First-principles data

Within r2SCAN, InAlPSb (#25) ((001) in-plane biaxial strain of -1%) is found to have an a-axis length of 4.169 Å, a unit cell dimension b of 4.242 Å, a lattice constant c of 6.102 Å, a calculated density of 4.532 g/cm³, a mean NN distance of 2.520 Å and a shortest P nearest-neighbour distance of 2.432 Å.
Within r2SCAN, In2AlN3 (#119) ((001) in-plane biaxial strain of -0.75%) is found to have an a-axis length of 3.346 Å, a lattice constant c of 14.59 Å, a calculated density of 6.072 g/cm³, a mean NN distance of 2.035 Å, a shortest N nearest-neighbour distance of 1.929 Å and a maximum first-shell bond length around nitrogen of 2.151 Å.
Within r2SCAN, LuGaB2O6 (#148) is found to have an a-axis length of 4.739 Å, a lattice constant c of 15.29 Å, a calculated density of 6.069 g/cm³ and a mean NN distance of 1.527 Å.
Within r2SCAN, SnGeSi (#44) is found to have an a-axis length of 3.272 Å, a unit cell dimension b of 3.487 Å, a lattice constant c of 11.24 Å, a calculated density of 5.681 g/cm³ and a mean NN distance of 2.747 Å.
When PtS2 (CdI2 type, P-3m1) at ambient pressure is measured, the density is 7.7 g/cm³ (single crystal, slightly Pt-deficient, hydrostatic weighing). When PtS2 (P-3m1) at ambient pressure is measured, a = 3.543, c = 5.039 Å (diffraction). Within r2SCAN+D3(BJ), 1T-PtS2 (pressurized to 4.5 GPa) is found to have an a-axis length of 3.548 Å, a lattice constant c of 4.579 Å, a calculated density of 8.622 g/cm³, a mean NN distance of 2.376 Å, a shortest S nearest-neighbour distance of 2.376 Å and a maximum first-shell bond length around sulfur of 2.376 Å.
Within r2SCAN, Ca2YSe3 (C2/m) is found to have an a-axis length of 7.158 Å, a unit cell dimension b of 12.46 Å, a lattice constant c of 4.128 Å, a calculated density of 4.483 g/cm³, a mean NN distance of 2.912 Å and a mean separation ⟨d⟩ between yttrium and its 6 closest neighbors of 2.908 Å.
Measurements on SiP (Cmc21) at ambient pressure find a density of 2.4 g/cm³ (powder). SiP (#166) (pressurized to 1.5 GPa) was studied in r2SCAN+D3(BJ), where its a-axis length equals 3.498 Å, its lattice constant c equals 22.01 Å, its calculated density equals 2.523 g/cm³, its mean NN distance equals 2.246 Å, its shortest P nearest-neighbour distance equals 2.246 Å and its maximum first-shell bond length around phosphorus equals 2.246 Å.
Within r2SCAN, Co2RuSi2 (I4/mmm) (+2% biaxial strain in the (001) plane) is found to have an a-axis length of 3.551 Å, a lattice constant c of 9.771 Å, a calculated density of 7.417 g/cm³, a mean NN distance of 2.308 Å, a shortest Co nearest-neighbour distance of 2.194 Å and a maximum first-shell bond length around cobalt of 2.511 Å.
Experiment gives PdSn (Pnma) a = 6.13 Å (oP8, on the paper's own axes). PdSn (#62) was studied in r2SCAN, where its a-axis length equals 6.145 Å, its unit cell dimension b equals 3.907 Å, its lattice constant c equals 6.482 Å, its calculated density equals 9.610 g/cm³, its mean NN distance equals 2.664 Å and its mean separation ⟨d⟩ between palladium and its 10 closest neighbors equals 2.908 Å.
Measurements on Ag2ZnSiS4 (monoclinic, Pc) find a density of 4.366 g/cm³ (calculated from X-ray cell). Ag2ZnSiS4 (#82) was studied in r2SCAN, where its a-axis length equals 5.706 Å, its lattice constant c equals 10.21 Å, its calculated density equals 4.371 g/cm³ and its mean NN distance equals 2.268 Å.
TaW3 (Immm) was studied in r2SCAN, where its a-axis length equals 3.196 Å, its unit cell dimension b equals 4.516 Å, its lattice constant c equals 9.049 Å, its calculated density equals 18.63 g/cm³ and its mean NN distance equals 2.750 Å.
Within r2SCAN, LiSrAs (#194) is found to have an a-axis length of 4.480 Å, a lattice constant c of 8.189 Å, a calculated density of 3.954 g/cm³ and a mean NN distance of 2.824 Å.
Within r2SCAN, Ir2CoAl3 (#123) is found to have an a-axis length of 2.954 Å, a lattice constant c of 8.779 Å, a calculated density of 11.37 g/cm³ and a mean NN distance of 2.531 Å.
Within HSE06, NaCaLuH6 (#174) is found to have an a-axis length of 5.768 Å, a lattice constant c of 3.401 Å, a calculated density of 4.136 g/cm³, a mean NN distance of 2.193 Å, a shortest Na nearest-neighbour distance of 2.226 Å and a maximum first-shell bond length around sodium of 2.226 Å.
Within r2SCAN, Ir5RhSi4 (#12) ((001) in-plane biaxial strain of +1.2%) is found to have an a-axis length of 12.47 Å, a unit cell dimension b of 4.035 Å, a lattice constant c of 6.873 Å, a calculated density of 13.67 g/cm³, a mean NN distance of 2.415 Å and a shortest Ir nearest-neighbour distance of 2.385 Å.
Within r2SCAN, Ti3NiPd2Ge3 (#38) (+1.5% uniaxial deformation along [100]) is found to have an a-axis length of 3.782 Å, a unit cell dimension b of 11.26 Å, a lattice constant c of 6.339 Å, a calculated density of 7.788 g/cm³, a mean NN distance of 2.479 Å and a shortest Pd nearest-neighbour distance of 2.472 Å.
Within r2SCAN+rVV10, W2Mo2Se5Te3 (#156) is found to have an a-axis length of 3.389 Å, a lattice constant c of 27.07 Å, a calculated density of 8.247 g/cm³ and a mean NN distance of 2.583 Å.
Within r2SCAN, Rh2Cu3 (#139) (pressurized to 4 GPa) is found to have an a-axis length of 2.638 Å, a lattice constant c of 17.71 Å, a calculated density of 10.68 g/cm³, a mean NN distance of 2.549 Å, a shortest Cu nearest-neighbour distance of 2.481 Å and a maximum first-shell bond length around copper of 2.638 Å.
Within r2SCAN, NbWMo4 (#35) is found to have an a-axis length of 3.174 Å, a unit cell dimension b of 4.500 Å, a lattice constant c of 13.47 Å, a calculated density of 11.40 g/cm³ and a mean NN distance of 2.721 Å.
Within HSE06, Fr2AgGaF6 (#225) is found to have an a-axis length of 9.000 Å, a calculated density of 6.721 g/cm³, a mean NN distance of 2.241 Å, a shortest F nearest-neighbour distance of 1.919 Å and a maximum first-shell bond length around fluorine of 1.919 Å.
Experiment gives Cs2AgBiBr6 (Fm-3m) at ambient pressure a = 11.29 Å (293 K, powder X-ray diffraction). Cs2AgBiBr6 (#225) (pressurized to 2 GPa) was studied in r2SCAN, where its a-axis length equals 11.09 Å, its calculated density equals 5.169 g/cm³, its mean NN distance equals 2.978 Å, its shortest Ag nearest-neighbour distance equals 2.732 Å, its maximum first-shell bond length around silver equals 2.732 Å and its ΔV/V0 equals -6.408 %.
Within r2SCAN, Ni5ZnSe (#123) is found to have an a-axis length of 3.582 Å, a lattice constant c of 6.556 Å, a calculated density of 8.644 g/cm³ and a mean NN distance of 2.399 Å.
Within r2SCAN, MgZn3S3Se (R3m) is found to have an a-axis length of 3.906 Å, a lattice constant c of 38.35 Å, a calculated density of 3.889 g/cm³ and a mean NN distance of 2.363 Å.
AuGaTe2 (#1) was studied in rVV10, where its a-axis length equals 4.500 Å, its unit cell dimension b equals 4.517 Å, its lattice constant c equals 5.745 Å, its calculated density equals 7.445 g/cm³ and its mean NN distance equals 2.602 Å.